First-principles data

According to MACE-MPA-0 (machine-learned potential), NiAg<sub>2</sub>Zn [No. 123] has a bulk modulus of 104 GPa.
As measured, Ru (hcp, P63/mmc) has a bulk modulus of 348 GPa (powder, 300 K, diamond-anvil cell x-ray diffraction). At the GGA-PBE level, Ru [No. 225] shows a bulk modulus of 309 GPa.
At the MACE-MPA-0 (machine-learned potential) level, Cu<sub>3</sub>Rh [No. 166] shows a bulk modulus of 152 GPa.
According to GGA-PBEsol, NiMg [No. 221] has a bulk modulus of 98 GPa.